Sc4Al3N7 (space group Cm) was studied in GGA-PBEsol, where its theoretical largest energy gap near the Fermi level equals 0.486 eV and its theoretical energy separation between the highest filled and lowest empty states equals 0.486 eV.
Ca2MnWO6 (space group P21/c) was studied in r2SCAN0 (remark: not the ground state), where its theoretical largest energy gap near the Fermi level equals 3.492 eV, its theoretical energy separation between the highest filled and lowest empty states equals 3.492 eV and its largest local magnetic moment (spin contribution) equals 4.415 Bohr magnetons. When it is measured, the ordered moment is 4.91 μB (for Mn, 1.9 K, neutron powder diffraction).